Calculated properties

optB88-vdW gives a sheet of WMoSe4 [C2/m] (1 layer) a calculated band-gap energy of 1.5 eV. Measurements on Mo0.5W0.5Se2 (monolayer, P63/mmc) find an optical gap of 1.65 eV (monolayer, 12 K, photoluminescence). GGA-PBE predicts that a sheet of HfSeTe [P3m1] (1 layer) has an electron work function of 4.3 eV. r2SCAN+D3(BJ)-ATM predicts that the (100) surface of alpha-MgH2 [P42/mnm] (15.6 Å film) has a conduction band minimum below the vacuum level of 2.5 eV. DFT-LDA gives ZrPI [P3m1, no. 156] an orientationally averaged effective hole mass (harmonic average) of 0.746 m₀, an isotropic shear modulus μ (Hill approximation) of 25.20 GPa, an aggregate Young's modulus Y (VRH) of 60.78 GPa, an elastic constant C11 of 99.93 GPa and an elastic constant C12 of 22.21 GPa.